{"compound": "Cs12HfSiTe2F16", "space_group": "P4/mmm", "method": "r2SCAN+rVV10", "bulk modulus [GPa]": 25}
{"compound": "KCa₂Ni₂Ru₄P₆", "space_group": "I4/mmm", "method": "r2SCAN meta-GGA", "bulk modulus [GPa]": 84}
{"compound": "orthorhombic PtSi", "space_group": "Pnma", "method": "r2SCAN+rVV10", "bulk modulus [GPa]": 196}
{"compound": "Lu2MnMo2O12", "space_group": "Pbcn", "method": "r2SCAN meta-GGA", "bulk modulus [GPa]": 21}
{"compound": "Tm2Rh3Ge", "space_group": "R-3m", "method": "r2SCAN meta-GGA", "bulk modulus [GPa]": 156}
{"compound": "Ba2CaCrO6", "space_group": "Fm-3m", "method": "r2SCAN+U", "bulk modulus [GPa]": 125}
{"compound": "Se₄O₇", "space_group": "P2₁", "method": "r2SCAN meta-GGA", "bulk modulus [GPa]": 20}
{"compound": "Hf₃TiTa₄Si₉P₃S₄", "space_group": "P4mm", "method": "r2SCAN meta-GGA", "bulk modulus [GPa]": 151}
{"compound": "Cs₃Mg₂F₇", "space_group": "I4/mmm", "method": "r2SCAN+rVV10", "bulk modulus [GPa]": 53}
{"compound": "La₂MnO₄", "space_group": "P4₂/ncm", "method": "r2SCAN+U", "bulk modulus [GPa]": 126}
{"compound": "AlB2-type MnB₂", "method": "r2SCAN+rVV10", "bulk modulus [GPa]": 201, "experiment": "bulk modulus 169.9 GPa (powder, X-ray diffraction in a diamond anvil cell)"}
{"compound": "TaGa₂Si", "space_group": "Cmmm", "method": "DFT (PBEsol)", "bulk modulus [GPa]": 143}
{"compound": "Ir₁₂Zn₇Al₄Si", "space_group": "P3̄m1", "method": "r2SCAN meta-GGA", "bulk modulus [GPa]": 246}
{"compound": "DyPaO4", "space_group": "I41/amd", "method": "r2SCAN meta-GGA", "bulk modulus [GPa]": 214}
{"compound": "AgBi6Zr6S19Cl5", "space_group": "P21/m", "method": "r2SCAN+rVV10", "bulk modulus [GPa]": 28}
{"compound": "ZrNb₂C₂", "space_group": "Fddd", "method": "r2SCAN meta-GGA", "bulk modulus [GPa]": 202}
{"compound": "Cd₄(BH₄)I₇", "space_group": "P3m1", "method": "r2SCAN+rVV10", "bulk modulus [GPa]": 17}
{"compound": "W₇Zn", "space_group": "Im3̄m", "method": "r2SCAN meta-GGA", "bulk modulus [GPa]": 293}
{"compound": "CaMgZr2N4", "space_group": "R3m", "method": "r2SCAN meta-GGA", "bulk modulus [GPa]": 170}
{"compound": "OI-TiO₂", "method": "r2SCAN meta-GGA", "bulk modulus [GPa]": 248, "experiment": "TiO2 (rutile, P42/mnm): bulk modulus 217.1 GPa (isotropic polycrystalline average)"}
{"compound": "Cu₂MgGeSe₄", "space_group": "I4̄2m", "method": "r2SCAN meta-GGA", "bulk modulus [GPa]": 63}
{"compound": "NiAuGa₄", "space_group": "P4/mmm", "method": "r2SCAN meta-GGA", "bulk modulus [GPa]": 108}
{"compound": "Ta8InTe", "space_group": "Cmcm", "method": "r2SCAN+rVV10", "bulk modulus [GPa]": 138}
{"compound": "BiMg₂AlMo₆O₂₄", "space_group": "R3", "method": "r2SCAN meta-GGA", "bulk modulus [GPa]": 24}